Nb2SiTe4 [P21/c] was studied in r2SCAN+rVV10, where its G equals 25 GPa and its Young's modulus equals 63 GPa. Within r²SCAN, Nb₂Nd₄Na₂K₂O₁₃ [C2/c, monoclinic] is found to have an atomic volume of 15.4 Å³ per atom. In the lab, it shows a volume of 15.31 Å³/atom (294 K, diffraction). Within HSE06, zinc selenide (Zn₂₇Se₂₆) [F4̄3m, cubic] is found to have a calculated bandgap energy of 2.26 eV. A neutral Nb vacancy in lithium niobium oxide (LiNbO₂) [P6̄m2, hexagonal] (Nb-rich regime) was studied in r²SCAN, where its defect formation energy equals 3.44 eV. indium selenide (In₂Se₅) [C2/c, monoclinic] was studied in r2SCAN+rVV10, where its crystallographic density Dx equals 5.21 g/cm³, its energy relative to competing phases equals 24 meV per atom and its cohesive energy per atom equals 3.14 eV atom⁻¹. A (010)-oriented surface of iron aluminum silicide (Fe₃Al₃Si₂) [P1, triclinic] was studied in r²SCAN (remark: on the Al side of (010), with the saddle 0.03 eV below the gas), where its kinetic barrier to dissociative adsorption of NH₃ gas with the r2SCAN meta-GGA equals 0.00 eV. the Na-Pd-In compound Na₂Pd₂In [P2₁/m, monoclinic] (nonmagnetic calculation) was studied in r2SCAN+rVV10, where its E_f equals -0.29 eV atom⁻¹. LiGeB₆ [Cmce, orthorhombic] was studied in r2SCAN+rVV10, where its atomic volume equals 9.0 Å³ per atom. Within PBEsol, Ta [P2/m, monoclinic] is found to have an E_f of 0.04 eV atom⁻¹. Within r²SCAN, Ir₄Si₃Sb [P2₁/c, monoclinic] is found to have a calculated bandgap energy of 0.00 eV. AlZnMg₆SbTe₇ [Pma2, orthorhombic] was studied in r2SCAN+rVV10, where its magnetization M equals 0.00 μ_B/atom. A (0001)-oriented surface of titanium tantalum gallium carbide (Ti₄Ta₂Ga₃C₄) [P6̄m2, hexagonal] was studied in r²SCAN, where its E_surf equals 1.24 J/m2. A (110)-oriented surface of Cr [Im3̄m, cubic] was studied in r²SCAN, where its work function Φ equals 4.67 eV. Measurements on Cr (Im-3m) find a work function of 4.6 eV (average value). Within r²SCAN, Hf₆Sc₂Ba₉O₂₃F₂ [I4/mmm, tetragonal] is found to have a weighted surface energy γ̄ (Wulff shape) of 0.61 J/m2, a fraction of the Wulff shape covered by the predominant {hkl} family of 64 %, a flatness of the equilibrium crystal shape of 3.62, a Wulff shape elongation of 1, a sphericity Ψ of the equilibrium particle shape of 0.67 and an E_form (5 nm NP) of -3.552 eV atom⁻¹. Within r2SCAN+rVV10, OsAs4 [P21/c] is found to have a B0 of 137 GPa. lithium silver strontium fluoride (LiAg₂₄Sr₇F₄₈) [Cmm2, orthorhombic] was studied in r²SCAN, where its magnetization M equals 0.01 μ_B/atom. Within r²SCAN, manganese iron nitride (Mn₂FeN₃) [P6₃/mmc, hexagonal] is found to have a crystallographic density Dx of 5.44 g/cm³, an energy relative to competing phases of 38 meV per atom, a cohesive energy per atom of 4.65 eV atom⁻¹ and a density of states at the Fermi level of 0.14 per eV per atom. Within PBEsol, copper gold arsenide (CuAu₅As) [P4/mmm, tetragonal] is found to have an atomic volume of 17.4 Å³ per atom. cesium scandium aluminum fluoride (Cs₃Sc₂AlF₁₂) [P1̄, triclinic] was studied in r²SCAN, where its crystallographic density Dx equals 4.03 g/cm³, its energy relative to competing phases equals 0 meV per atom and its cohesive energy per atom equals 5.15 eV atom⁻¹. Within r²SCAN, a (110)-oriented surface of HgK₂SiO₄ [I4̄, tetragonal] is found to have an E_surf of 0.62 J/m2. Within r²SCAN, tantalum cobalt silicide (Ta₂Co₃Si₂) [R3m, rhombohedral] is found to have a B0 of 224 GPa. Within r²SCAN, SnV2O7 [Pa-3] is found to have a crystallographic density Dx of 3.27 g/cm³, an energy relative to competing phases of 0 meV per atom and a cohesive energy per atom of 5.54 eV atom⁻¹. Within PBEsol, a (221)-oriented surface of lithium zirconium iridium silicide (LiZrIrSi) [F4̄3m, cubic] (remark: may be polar) is found to have an E_surf of 2.09 J/m2. lithium bismuth gallium oxide (LiBiGa₆O₁₂) [R3̄, rhombohedral] was studied in r2SCAN+rVV10, where its crystallographic density Dx equals 6.43 g/cm³, its energy relative to competing phases equals 208 meV per atom and its cohesive energy per atom equals 4.57 eV atom⁻¹. Within r²SCAN, the (100) surface of tetragonal LaVO4 [I41/amd] is found to have an ionization potential (IP) of 7.24 eV. NiMnF8 [Imm2] was studied in HSE06, where its calculated bandgap energy equals 2.73 eV. Within r²SCAN, calcium yttrium oxide (Ca₅Y₂O₈) [Immm, orthorhombic] is found to have a G of 73 GPa and a Young's modulus of 179 GPa. 2H-ScCuO₂ [P6₃/mmc, hexagonal] was studied in HSE06, where its calculated bandgap energy equals 3.67 eV. Experiment gives ScCuO2 (3-layer polytype, R-3m) an optical gap of 3.88 eV (powder, UV-vis absorption spectra). Within HSEsol, LiTcO4 [F-43m] is found to have a calculated direct band gap of 5.47 eV, a calculated band gap including spin-orbit coupling of 5.31 eV, a crystallographic density Dx of 1.93 g/cm³ and an energy relative to competing phases of -172 meV per atom. Within r²SCAN, a (001)-oriented surface of SnHgCu₂Se₂S₂ [C2, monoclinic] is found to have an E_surf of 0.38 J/m2. Within an optimally tuned hybrid (PBE-based), thortveitite-type V₂Zn₂O₇ is found to have a short-range HFX fraction αSR (tuned) of 20.4 % and a spread Ω of the Wannier function used in the optimal tuning of 1.00 Å². Within r²SCAN, Co2NbAl [I4/mmm] is found to have a crystallographic density Dx of 7.54 g/cm³, an energy relative to competing phases of 60 meV per atom, a cohesive energy per atom of 5.25 eV atom⁻¹ and a density of states at the Fermi level of 0.34 per eV per atom.